2H-CuAlO2 (space group P63/mmc) by SCAN → calculated VBM–CBM gap 2.09 eV
Y-Co-Ga compound YCoGa5 (space group P4/mmm, No. 123), +4.5% biaxial strain in the (001) plane by GGA-PBE → density of states within about 0.2 eV of the Fermi energy 0.356 states/eV per atom, strain energy Es 32.72 meV/atom, average in-plane stress (tensile positive) 6.272 GPa
AlBN2 (space group Pmmn, No. 59) by HSE06@PBE → calculated direct band gap 5.000 eV
Ru-Ni-Cu compound RuNiCu (space group P3m1, No. 156) by SevenNet-0 (machine-learned potential) → volume 12.3 A^3/atom
EuScNi4B4 (space group P4mm) by PBE+U → formation energy per atom -0.26 eV atom⁻¹
HfMoCP (space group P3m1, No. 156) by LDA → density of states within about 0.2 eV of the Fermi energy 0.425 states/eV per atom, ⟨vF⟩ 3.315 10⁵ m/s
wurtzite HgTe (space group P6_3mc, No. 186) by LDA → volume 33.6 A^3/atom [experimental value: HgTe (F-43m): volume = 33.70 Å³/atom (diffraction)]
Pt-Fe-Co-Ni compound PtFeCo3Ni3 (space group P4mm, No. 99) by AM05 → magnetization M 1.25 μB/atom
Cd3S2Te (space group I-4m2, No. 119) by r²SCAN+D3(BJ) → calculated VBM–CBM gap 1.03 eV
scheelite-type AgTcO4, +3% uniaxial strain along [001] by optB88-vdW → conduction-band effective mass 1.04 m_0
ordered Sn0.25Ge0.25Si0.5O2 (space group Pm, No. 6), -1% biaxial strain in the (010) plane by GGA-PBE → calculated VBM–CBM gap 2.15 eV
SnSi2Ge3 (space group Imm2, No. 44), -1.2% biaxial strain in the (001) plane by GGA-PBE → volume 24.0 A^3/atom
magnesium gallium aluminum oxide (Mg3GaAlO6) (space group R3m, No. 160), +1% uniaxial strain along [0001] by GGA-PBE → conduction-band effective mass 0.33 m_0
ruthenium cobalt silicide (RuCo4Si10) (space group I4/mmm, No. 139), +1% biaxial strain in the (001) plane by GGA-PBE → density of states within about 0.4 eV of the Fermi energy 0.409 states/eV per atom, strain energy Es 1.244 meV/atom, average in-plane stress (tensile positive) 1.496 GPa
strontium hafnium manganese oxide (Sr2HfMnO6) (space group P4/mmm, No. 123), +3% uniaxial strain along [100] by GGA-PBEsol (remark: not the ground state) → volume 12.6 A^3/atom
hafnium vanadium tantalum nitride (HfV2TaN4) (space group P3m1, No. 156) by PET-OMAD-S (machine-learned potential) → compression modulus 294 GPa